At the rev-vdW-DF2 level, Ti2Pt3S3Se7 (P3m1, No. 156) (under 4 GPa) shows a calculated bandgap energy of 0.00 eV.

At the HSE06 level, Pt4NiAl2Ru3 (Amm2, No. 38) shows a calculated bandgap energy of 0.00 eV.

According to r2SCAN, BaPb3 (R-3m, No. 166) (-0.8% (0001) biaxial strain) has a calculated bandgap energy of 0.00 eV. When unstrained BaPb3 (R-3m) is measured, the band gap is 0 eV (a metal, no gap).

According to LDA, Ba2Sr4N3H3 (C2/m, No. 12) (+1.5% biaxial strain parallel to (010), zero out-of-plane strain) has a calculated bandgap energy of 1.72 eV.

At the HISS+SOC level, PbTaNO2 (P4mm, No. 99) (constrained to the CaTaNO2 lattice) shows a calculated bandgap energy of 2.06 eV.

At the OFR2 level, ordered Ga0.5Al1.5NP (P3m1, No. 156) (+0.75% (11-20) biaxial strain) shows a calculated bandgap energy of 0.00 eV.

According to HSE06@PBE, thallium arsenic selenide (R3m, No. 160) (uniaxial [1-100] strain of +2.25%) has a calculated bandgap energy of 0.82 eV. In experiments on unstrained Tl3AsSe3 (R3m), the band gap is 1.3 eV.

At the HISS level, Pd2BiTe (P-6m2, No. 187) (uniaxial [1-100] strain of -1.2%) shows a calculated bandgap energy of 0.00 eV.

At the HSE06 level, Zn4SSeTe2 (I-42m) shows a calculated bandgap energy of 2.02 eV.

According to v2-sregTM, Fe3CoPtNi7 (Pmmm) has a calculated bandgap energy of 0.00 eV.

At the PBE0 level, CsSe3 (P-1, No. 2) shows a calculated bandgap energy of 2.47 eV.

According to WC, Pb4CaO5 (I4/m) has a calculated bandgap energy of 0.57 eV.

At the LDA level, W2Re2S7Te (Pm) shows a calculated bandgap energy of 0.00 eV.

At the PBEsol level, ordered GeHgS1.5Te0.5 (Cm, No. 8) shows a calculated bandgap energy of 0.00 eV.

At the r2SCAN+D3(BJ) level, Nb2Sn3Te10 (C2/m) shows a calculated bandgap energy of 0.00 eV.

At the PBEsol level, Co3Ni4 (I4/mmm) (+2.4% uniaxial strain along [001], other dimensions held) shows a calculated bandgap energy of 0.00 eV.

At the r2SCAN level, FeAg7 (I4/mmm) shows a calculated bandgap energy of 0.00 eV.

According to HSE06, Nb4Mn4Ni4GaSi3 (P-43m) has a calculated bandgap energy of 0.00 eV.

According to DD-r2SCANH, BaSr3O8 (Pmm2) (+3.38% shear strain between [001] and [100]) has a calculated bandgap energy of 6.02 eV.

According to HISS, Sc3Ag3VS8 (R-3m) (on the lattice of Sc3Ag3VSe8) has a calculated bandgap energy of 0.00 eV.

According to HSE06, CsGa6 (Pm-3m, No. 221) has a calculated bandgap energy of 0.00 eV.

According to SCAN+rVV10, CdGa4As4Se (Cm, No. 8) has a calculated bandgap energy of 0.46 eV.

At the r2SCAN level, Mg5Cd (Amm2, No. 38) (constrained to the Mg5In lattice) shows a calculated bandgap energy of 0.00 eV.

According to HSE06, Al6GaP4As3 (R3m, No. 160) (+0.8% (0001) biaxial strain) has a calculated bandgap energy of 1.86 eV.

At the AM05 level, MoNi2Zn (P4/mmm, No. 123) shows a calculated bandgap energy of 0.00 eV.

According to GW (G₀W₀@HSE06), ScSeTe (P-1) has a calculated bandgap energy of 1.18 eV.

According to HSE03, ethenetetracarbonitrile (P2_1/c, No. 14) (under 8 GPa) has a calculated bandgap energy of 2.24 eV.

According to PBEsol0, YBiO4 (I41/amd) (-2.4% biaxial strain in the (001) plane) has a calculated bandgap energy of 3.06 eV.

At the HSE06+D3(BJ) level, C6HF5O (Cc, No. 9) (uniaxial strain ∥ [100]: -3%, transverse dimensions constant) shows a calculated bandgap energy of 4.33 eV.

According to HISS, ordered SrCuSi0.5Ge1.5 (Amm2, No. 38) has a calculated bandgap energy of 0.00 eV.

According to HSE06, H4SnNI3 (R3, No. 146) has a calculated bandgap energy of 2.26 eV.

According to M06-SX, BaNiCl6 (R-3m) has a calculated bandgap energy of 1.53 eV.